Cu_{Sn} in NiAs-type SnPt [P6₃/mmc, No. 194] (1 in 16) was studied in r2SCAN, where its density of states within about 0.4 eV of the Fermi level equals 0.349 states/eV per atom.
Within r2SCAN, L21 GaRu₂Mn (remark: not the ground state) is found to have a formation energy of -0.3 eV/atom.
The (110) surface of IrPdCuGa [F-43m] (8.4 Å film) was studied in r²SCAN+SOC (remark: doubtful: it includes the strain energy of another functional's geometry), where its surface energy equals 1.8 J/m2.
tetragonal InPt₃La₂Si₄ [P-4m2, No. 115] was studied in SOGGA, where its density of states within about 0.4 eV of the Fermi level equals 0.316 states/eV per atom.
rhombohedral MgAsSe₃ [R-3, No. 148] was studied in r²SCAN+D3(BJ), where its volume equals 25 Å³/atom.
Fe_{Ca}⁰ in hexagonal FeCa₆N₅ [P6₃/mcm, No. 193] (24-atom cell) was studied in r2SCAN (remark: doubtful: the cells may differ in a second way, such as a distortion that only some of them made, so their differences needn't come from the stated change), where its density of states within about 0.4 eV of the Fermi level equals 0.152 states/eV per atom.
the rhombohedral Ga₄CuIr₂Sr(11-20) surface [R-3m, No. 166] (8.5 Å film) was studied in HSE06 (remark: doubtful), where its density of states within about 0.2 eV of the Fermi level equals 0.288 states/eV per atom.
the monoclinic Cs₂SiH₂F₄(0 1 0) surface [C2/m, No. 12] (8.8 Å film) was studied in N12-SX, where its theoretical band gap equals 5.0 eV.
N_{S} in orthorhombic Fe₃Sr₂O₃S₂ [Pbam, No. 55] (1 in 8) was studied in r2SCAN, where its substitution energy equals 2.7 eV.
Within HSE06+D3, monoclinic Pt₂HfS₃Se₃ [Cm, No. 8] is found to have a mean spacing of the layers of 5.907 Å.
Within HSE06, the (010) surface of In2AlSb3 [Cm] (8.6 Å film) is found to have a work function of 4.4 eV.
Within WC, a neutral O vacancy (site 4 of 4) in Pb2HfTiO6 [Cm] (30-atom cell, from the pure elements) (remark: doubtful: it includes the strain energy of another functional's geometry) is found to have a formation energy of 5.3 eV.
A neutral Ge interstitial in La5Ge2Sb [Fmmm] (32-atom cell, from the pure elements) was studied in PET-OMat-S (machine-learned potential), where its formation energy equals 0.0 eV.
Within HSE06, a (100) film of CsRbCaCl4 (about 8 Å thick, with Cd for the outermost Ca) is found to have a theoretical smallest direct gap of 4.775 eV.
Within HSE06, monoclinic Al₃Ga₂InP₆ [C2, No. 5] is found to have a volume of 21 Å³/atom.
orthorhombic Y₂SrO₄ [Cmcm, No. 63] was studied in HSE12s, where its theoretical widest gap near the Fermi level equals 4.964 eV and its theoretical gap between filled and empty levels equals 4.964 eV. In experiments on Y2SrO4 (Pnma), the band gap is 6.1 eV (vacuum-ultraviolet reflectance).
Va_{Cu}⁰ (8-fold site) in orthorhombic Cu₃Sr₅ [Fmmm, No. 69] (32-atom cell) was studied in r²SCAN+SOC, where its density of states within about 0.4 eV of the Fermi level equals 0.717 states/eV per atom.
Within r²SCAN+SOC, trigonal Hf₃C₂N [P-3m1, No. 164] is found to have a density of states within about 0.4 eV of the Fermi level of 0.145 states/eV per atom.
the tetragonal FeLaCN(1 0 0) surface [P4/nmm, No. 129] (9.0 Å film) was studied in BLYP, where its work function equals 2.2 eV.
the monoclinic Cu₂La₂O₅(1 0 0) surface [C2/m, No. 12] (12.2 Å film) was studied in OFR2 (remark: doubtful: it includes the strain energy of another functional's geometry), where its surface energy equals 0.6 J/m2.
Va_{Se}⁰ (site 3 of 7) in monoclinic Ta₂Hf₂Se₇Te [Pm, No. 6] (24-atom cell, from the pure elements) was studied in HSE06+D3(BJ) (remark: doubtful: it includes the strain energy of another functional's geometry), where its formation energy equals 2.4 eV.
Within PBEsol, O_{F} in cubic Li₄HF₃ [Pm-3m, No. 221] (1 in 12) is found to have a net spin moment of the cell of 1 μB and a largest spin moment on one atom of 0.380 μB.
An atomically thin sheet of rhombohedral ScGeBiTe₄ [R3m, No. 160] (1 layer) was studied in r²SCAN+rVV10 (remark: doubtful), where its ionization potential equals 6.0 eV.
The (111) surface of VRu3 [Pm-3m] (13.0 Å film) was studied in PET-OMat-S (machine-learned potential), where its surface energy equals 2.1 J/m2.